Simulation summary

macedonite (O$_3$PbTi)
functional: DFT-PBE
remark: doubtful: it relaxed to a cell whose proportions differ from the given one's by over 8%
mean electron effective mass: 1.03 electron masses

SiSn (P-6m2, #187), +0.75% biaxial strain in the (0001) plane
functional: PET-OMat-S (machine-learned potential)
volume: 28 Å³ per atom

rocksalt BrNa (Fm-3m, #225), -0.5% biaxial strain in the (110) plane
functional: WC
calculated band gap: 4.1 eV
expt.: unstrained BrNa (rock-salt, Fm-3m): band gap = 7.5 eV (approximate)

rocksalt SbSc
functional: DFT-PBEsol
lattice constant a: 5.809 Å
density: 5.649 g/cm³
mean distance to the nearest neighbour: 2.905 Å
shortest distance from Sc to its first shell of neighbours: 2.905 Å
longest distance from Sc to its first shell of neighbours: 2.905 Å
expt.: a = 5.86 Å (rock-salt)

magnesium silicide Mg$_2$Si (Fm-3m, #225), +0.5% biaxial strain in the (110) plane
functional: DFT-PBEsol
remark: without LO-TO splitting
highest zone-center phonon frequency: 282 cm⁻¹
expt.: unstrained Mg2Si (Fm-3m): highest zone-centre phonon = 267 cm⁻¹ (at 300 K)

tantalum titanium carbide TaTiC$_2$ (P4/mmm, #123), 1 + 1 superlattice
functional: PET-OMAD-S (machine-learned potential)
volume: 10 Å³ per atom

D022 Ga$_3$Nb
functional: WC
density of states within about 0.2 eV of the Fermi level: 0.161 states/eV per atom
mean Fermi velocity: 3.478 10⁵ m/s

InAlN2 (R3m), +1.5% biaxial strain in the (0001) plane
functional: DFT-PBE
hole mass (harmonic mean over directions): 0.333 m_e

gamma-TiAl (P4/mmm), at 15 GPa
functional: DFT-PBEsol
resistivity times mean free path, ρλ (in the basal plane): 7.225 10⁻¹⁶ Ω m²
resistivity times mean free path, ρλ (along c): 9.450 10⁻¹⁶ Ω m²

FINa$_2$ (P4/mmm, #123)
functional: DFT-PBEsol
elastic Debye temperature: 215.1 K

lithium zinc antimonide LiZnSb (P4/nmm, #129)
functional: SevenNet-0 (machine-learned potential)
volume: 22 Å³ per atom

CdZnS2 (P-4m2), +2.4% biaxial strain in the (001) plane, other dimensions held
functional: DFT-PBEsol
energy relative to the unstrained cell: 9.315 meV/atom
mean in-plane stress, positive in tension: 3.187 GPa

rock-salt SrSe (Fm-3m), -1.6% uniaxial strain along [110]
functional: revPBE
remark: doubtful
mean electron effective mass: 0.41 electron masses

STeZn$_2$ (R3m, #160), -1.5% uniaxial strain along [0001]
functional: PBE+U
hole mass (harmonic mean over directions): 0.244 m_e
energy relative to the unstrained cell: 1.617 meV/atom
uniaxial stress, positive in tension: -1.380 GPa

cesium sodium sulfide CsNaS (P4/nmm, #129)
functional: DFT-PBEsol
lowest optical phonon at the zone centre (negative if imaginary): 53.41 cm⁻¹
mean lattice thermal conductivity at 300 K: 1.343 W/(m K)
lattice thermal conductivity across the c axis at 300 K: 1.499 W/(m K)
lattice thermal conductivity along the c axis at 300 K: 1.033 W/(m K)
mean lattice thermal conductivity at 300 K with a single isotope of each element: 1.344 W/(m K)

sodium indium selenide NaInSe$_2$ (R-3m, #166), -3.6% biaxial strain in the (0001) plane
functional: DFT-PBEsol
shear modulus (Hill average): 28.93 GPa
Young's modulus (Hill average): 73.44 GPa
elastic constant C11: 111.5 GPa
elastic constant C12: 39.20 GPa
elastic constant C13: 27.78 GPa